{"formula": "Ba2 Cd1 O6 Te1 (1 1 0) surface", "sg": "Fm-3m", "case": "t_film = 11.8 Å", "xc": "hybrid DFT (HSE06)", "computed band-gap energy [eV]": 2.53, "measured": "bulk Ba2 Cd1 O6 Te1 (I4/m): band gap 3.3 eV (powder, diffuse reflectance)"}
{"formula": "La2 S1 Se1", "sg": "P4/mmm", "case": "tellurium atom occupying a sulfur lattice site (Te_S), substituted fraction x = 1/8", "xc": "DFT-PBEsol", "density of states within about 0.4 eV of the Fermi energy [states/eV per atom]": 0.574}